Calculated properties

We ran GLLB-SC on Rb3KZn2Pb2 in Pm and found that its calculated electronic band gap is 1.10 eV.
We ran DFT-HSE06 on Mg2HgCdTe4 in P3m1 and found that its calculated electronic band gap is 1.38 eV.
When C10H8As3O6V in C2 is calculated with HISS, the calculated electronic band gap is 2.75 eV.
We ran HSE12s on ScAuAg in P4/mmm and found that its calculated electronic band gap is 0.00 eV.
When Nb5MnPt4 in P4/mmm (on the lattice of Nb5MnRh4) is calculated with DFT-r2SCAN, the calculated electronic band gap is 0.00 eV.
We ran DFT-PBEsol on Zr2TiGe in Cmcm and found that its calculated electronic band gap is 0.00 eV.
We ran DFT-r2SCAN on Ta2Ti3 in C2/m and found that its calculated electronic band gap is 0.00 eV.
We ran DFT-HSE06 on BaNiGa2 in Cmcm (+2.25% shear strain between [001] and [010]) and found that its calculated electronic band gap is 0.00 eV.
When MgLa2FeO6 in C2/m (at 6 GPa) is calculated with DFT-PBEsol, the calculated electronic band gap is 0.00 eV.
Experimentally, unstrained NaInO2 (rhombohedral delafossite, R-3m) has a band gap of 3.9 eV (powder, diffuse reflectance spectroscopy). When sodium indate in R-3m (-2.4% uniaxial strain along [1-100], other dimensions held) is calculated with r2SCAN0, the calculated electronic band gap is 4.81 eV.
We ran HSE06+D3 on HfClI3 in P6_3mc (on the lattice of TiClI3) and found that its calculated electronic band gap is 3.95 eV.
We ran HSE06+D3 on C14H12Br4 in P-1 (at 0.5 GPa) and found that its calculated electronic band gap is 3.29 eV.